DFT results

HSE06 run on Ru2As3P (Pm), +2.4% biaxial strain in the (001) plane finished: longest distance from As to its first shell of neighbours = 2.540 Å, strain normal to the (001) plane = -0.830 %
MACE-MPA-0 (machine-learned potential) run on MnNi2Sb (No. 221), -2.4% (001) biaxial strain finished: volume = 14.4 Å³/atom; vs measured: unstrained MnNi2Sb (Fm-3m): volume 13.50 Å³/atom (diffraction)
PBEsol run on Li2MgSiTe4 (No. 121) (remark: doubtful) finished: hole mass (harmonic mean over directions) = 0.981 m_e
MACE-MPA-0 (machine-learned potential) run on hexagonal Si2Ta finished: volume = 14.5 Å³/atom; vs measured: volume 14.47 Å³/atom (diffraction)
PBEsol+SOC run on BCU (No. 63) finished: volume = 11.5 Å³/atom
HSE06 run on Ni2ScY5Zn4 (No. 12), +3% (001) biaxial strain finished: volume = 21.9 Å³/atom
PBEsol run on NbO6Pb2Sn (No. 123) finished: energy of formation = -1.73 eV/atom
PBEsol+DMFT run on CaFeGe2Rh (No. 119) finished: largest lasting moment of a d shell in the paramagnet = 0.693 μB, largest instantaneous moment of a d shell = 1.886 μB, mass enhancement of the quasiparticles = 1.604